We ran PBE+D3(BJ) on Hf₄S₇Se (P3m1) (under biaxial strain of -0.75% in the (0001) plane) (remark: doubtful) and found that its ⟨ε_∞⟩ is 9.787 and its isotropically averaged refractive index n(λ → ∞) is 3.128. We ran DFT (PBE) on rubidium hexafluorohafnate(IV) (Rb₂HfF₆) (P-3m1) and found that its ⟨ε_∞⟩ is 2.119, its isotropically averaged refractive index n(λ → ∞) is 1.456, its birefringence n_∥ − n_⊥ relative to the optic axis is -0.015 and its min. optical phonon freq. at Γ (imag. as negative) is -32.87 cm⁻¹. We ran DFT (PBEsol) on BaCdAsF (P4/nmm) (+3% axial strain in the [001] direction) (remark: doubtful) and found that its ⟨ε_∞⟩ is 8.582 and its isotropically averaged refractive index n(λ → ∞) is 2.929. We ran DFT (PBE) on GeSiO₄ (Cmmm) (lattice fixed to that of SnSiO₄) (remark: doubtful) and found that its ⟨ε_∞⟩ is 4.883 and its isotropically averaged refractive index n(λ → ∞) is 2.210. We ran DFT (PBE) on aluminium antimonide (AlSb) (-1% axial strain in the [111] direction) (remark: doubtful) and found that its ⟨ε_∞⟩ is 12.09. In the lab, unstrained AlSb (F-43m) shows an electronic permittivity of 10.24. We ran DFT (PBEsol) on wurtzite MgTe (P63mc) (-0.5% biaxial strain in the (0001) plane) and found that its ⟨ε_∞⟩ is 5.567, its isotropically averaged refractive index n(λ → ∞) is 2.360 and its birefringence n_∥ − n_⊥ relative to the optic axis is 0.027. When tetragonal hafnium(IV) oxide is calculated with DFT (PBEsol), the ⟨ε_∞⟩ is 5.180, the isotropically averaged refractive index n(λ → ∞) is 2.276 and the birefringence n_∥ − n_⊥ relative to the optic axis is -0.111. As measured, HfO2 (phase not stated) has an electronic permittivity of 4 (from refractive index squared) and a refractive index of 1.95 (infrared). When AlBN2 (P3m1) is calculated with BLYP, the ⟨ε_∞⟩ is 4.705, the isotropically averaged refractive index n(λ → ∞) is 2.169 and the birefringence n_∥ − n_⊥ relative to the optic axis is -0.005. When Mg₂ZrTiO₆ (Fm-3m) is calculated with DFT (PBEsol) (remark: doubtful), the ⟨ε_∞⟩ is 5.670 and the isotropically averaged refractive index n(λ → ∞) is 2.381. When TiSiC₂ (P6₃mc) is calculated with DFT (PBE) (remark: doubtful), the ⟨ε_∞⟩ is 14.74. We ran PBE+D3(BJ) on In₂SeS (Pm) (under uniaxial strain of -3% in the [100] direction, other dimensions fixed) (remark: doubtful) and found that its ⟨ε_∞⟩ is 7.882 and its isotropically averaged refractive index n(λ → ∞) is 2.808. When cubic perovskite YAlO3 (Pm-3m) is calculated with DFT (PBE), the ⟨ε_∞⟩ is 4.658. In experiments on YAlO3 (orthorhombic distorted perovskite (Pbnm), Pnma), the electronic permittivity is 3.677 (single crystal, along a, 300 K, spectroscopic ellipsometry).